First-principles data

rev-vdW-DF2 run on gallium monosulfide (GaS) (space group R-3m, #166) finished: atomic volume = 21.9 Å³ per atom [experiment: GaS (P63/mmc): volume = 21.57 Å³/atom (diffraction)]
RPA@r2SCAN run on ScAgCuIn (space group F-43m, #216) finished: ΔHf = -0.31 eV/atom
PBEsol run on Mg2In (space group I4/mmm, #139) finished: lowest optical-branch frequency at the BZ center (negative for an imaginary mode) = 103.3 cm^-1, phonon-limited in-plane resistivity ρab at 300 K = 4.854 μΩ cm, c-axis electron-phonon resistivity at 300 K = 5.798 μΩ cm, λ = 0.397, electron MFP at 300 K = 17.04 nm
PBEsol run on strontium aluminum niobate (Sr2AlNbO6) (space group Fm-3m, #225) finished: Poisson's ratio (Hill) = 0.242, longitudinal wave velocity of the polycrystalline aggregate = 7.724 km/s, transverse sound velocity vt of the polycrystalline aggregate = 4.508 km/s, θD from the mean sound velocity = 655.3 K
PBEsol run on Sc2SiGeO7 (space group Cm, #8) finished: θD from the mean sound velocity = 570.9 K
PBEsol run on iron disilicide (FeSi2) (space group P4/mmm, #123), biaxially strained by -2.4% in the (001) plane finished: atomic volume = 11.8 Å³ per atom [experiment: unstrained FeSi2 (P4/mmm): volume = 12.88 Å³/atom (diffraction)]
HSE06 run on MgZnCd2S2Se2 (space group Pm) finished: theoretical energy gap = 2.11 eV
PBEsol run on TiNb2Si2C5 (space group P3m1, #156) finished: bulk modulus B = 200 GPa
PBEsol run on barium monotelluride (BaTe) (space group Pm-3m, #221), biaxially strained by -1.5% in the (001) plane (remark: without LO-TO splitting) finished: highest phonon wavenumber at q = 0 (without LO–TO splitting) = 79 cm^-1
HSE06 run on C15 NbCr2, -1.6% [001] uniaxial strain finished: lowest optical-branch frequency at the BZ center (negative for an imaginary mode) = 197.7 cm^-1
HSE06 run on zinc aluminum sulfide (ZnAl2S4) (space group P-42m, #111) (remark: without LO-TO splitting) finished: highest phonon wavenumber at q = 0 (without LO–TO splitting) = 483 cm^-1
HSE06 run on ZrTi2Pt3Si3 (space group P3m1, #156) (remark: without LO-TO splitting) finished: highest phonon wavenumber at q = 0 (without LO–TO splitting) = 345 cm^-1
PBEsol run on CoNiZnSi (space group F-43m) (remark: doubtful) finished: magnetic moment = 0.07 μ_B/atom
r2SCAN run on TaAgCo2 (space group P4/mmm, #123) (remark: doubtful) finished: mean Fermi velocity ⟨vF⟩ = 2.698 10⁵ m/s
HSE06 run on ordered Cd1.5Zn0.5SnO3 (space group C2, #5) (remark: doubtful) finished: hole conductivity effective mass (directional harmonic mean) = 1.306 m_0
PBEsol run on CsNbCl6 (space group R-3) finished: elastic stiffness constant C33 = 27.67 GPa, elastic stiffness constant C44 = 4.60 GPa, Poisson's ratio (Hill) = 0.275
HSE06 run on Ni3CuN (space group Pm-3m, #221) finished: ΔHf = 0.01 eV/atom
MEAM (force field) run on B1 aluminium nitride, biaxially strained by -2.4% in the (001) plane finished: atomic volume = 8.3 Å³ per atom [experiment: unstrained AlN (P63mc): volume = 10.43 Å³/atom (diffraction)]
HSE06 run on CsZn2BO3Cl2 (space group R32, #155), biaxially strained by -0.5% in the (0001) plane finished: unit-cell edge length a = 4.974 angstrom, lattice constant c = 29.37 angstrom, density = 3.114 g cm⁻³, mean nearest-neighbour distance = 1.932 angstrom, shortest center-to-vertex distance in the Cs coordination polyhedron = 3.443 angstrom, longest Cs bond length in the first coordination shell = 3.443 angstrom
GW (G₀W₀@HSE06) run on Ba2SrPbSe4 (space group P2/m) finished: theoretical energy gap = 3.29 eV
HISS+SOC run on Li5Pd (space group P-62m) finished: mean density of states in a window of roughly ±0.2 eV centred on EF = 0.297 states/eV per atom
PBEsol run on RbVOBrCl3 (space group P1, #1) (remark: doubtful) finished: average high-frequency dielectric constant = 3.911, directionally averaged long-wavelength refractive index = 1.978
PBEsol run on InBiSb2O6 (space group Pc) finished: bulk modulus B = 27 GPa
BEEF-vdW run on AlInGa4P2As4 (space group C222, #21) finished: transverse sound velocity vt of the polycrystalline aggregate = 2.950 km/s, θD from the mean sound velocity = 338.2 K
HSE06 run on BaCdCuAs2 (space group I-4m2) finished: atomic volume = 23.5 Å³ per atom
PET-OMat-S (machine-learned potential) run on Hf3ZrGe4Sb4 (space group I4mm) (remark: without LO-TO splitting) finished: highest phonon wavenumber at q = 0 (without LO–TO splitting) = 208 cm^-1
HSE06+D3(BJ) run on TiSnS4 (space group P-3m1, #164), biaxially strained by +1.5% in the (0001) plane finished: theoretical direct band gap = 1.373 eV
WC run on CdAlAsS (space group R3m) finished: atomic volume = 23.9 Å³ per atom
r2SCAN+SOC run on ScFeO3 (space group Amm2, #38) (remark: not the ground state) finished: theoretical energy gap = 0.51 eV
rSCAN run on AgTaCl6 (space group R-3, #148) finished: theoretical direct band gap = 2.234 eV
PBEsol run on ordered In1.5Ga0.5NAs (space group P3m1, #156) finished: lowest optical-branch frequency at the BZ center (negative for an imaginary mode) = 35.66 cm^-1
PBEsol run on SnTiO3 (space group P21/m, #11) finished: bulk modulus B = 46 GPa [experiment: SnTiO3 (R-3): bulk modulus = 23 GPa (synchrotron powder diffraction in a diamond anvil cell to 19 GPa)]